1. PbCdSiSe4 (Fdd2): r2SCAN+rVV10 atomic volume 26.9 A^3/atom
2. CuZn4O5 (I-4): r2SCAN+U atomic volume 11.6 A^3/atom
3. Ac4Si3 (I-43d): r2SCAN atomic volume 33.1 A^3/atom
4. YIrO5 (C2/c): r2SCAN atomic volume 13.9 A^3/atom
5. Nb3Mo4 (R-3m): r2SCAN atomic volume 16.6 A^3/atom
6. TiTe3O8 (Ia-3): HSE06+D3 atomic volume 13.3 A^3/atom [observed: volume 13.73 Å³/atom (diffraction)]
7. Cu2MoO4 (P4/nbm): r2SCAN+U atomic volume 13.4 A^3/atom
8. Mg3In2GaAs3Se3 (P3m1): HSE06 atomic volume 26.6 A^3/atom
9. Zn3Al3N5 (R3m): HSE06 atomic volume 11.0 A^3/atom
10. β-ReO2: r2SCAN atomic volume 10.4 A^3/atom [observed: volume 10.41 Å³/atom (diffraction)]
11. Hf3TaBe4Ge4 (P-3m1): r2SCAN atomic volume 14.3 A^3/atom
12. LaYZnGaGeAsO2 (R3m): r2SCAN atomic volume 18.7 A^3/atom
13. ScTi4ZnB4N (Pmmm): r2SCAN atomic volume 11.0 A^3/atom
14. Cu5Zn4Al (P4/mmm): r2SCAN atomic volume 12.5 A^3/atom
15. MgTiSb2O8 (Cmmm): r2SCAN atomic volume 11.1 A^3/atom
16. Hf2ZrO3N2 (Cmcm): r2SCAN atomic volume 14.1 A^3/atom